CoSn2F6·6H2O (P-1): theory against experiment

Volume. Experiment gives 11.44 Å³/atom (diffraction). Calculations give 10.57 Å³/atom with r2SCAN+U+rVV10.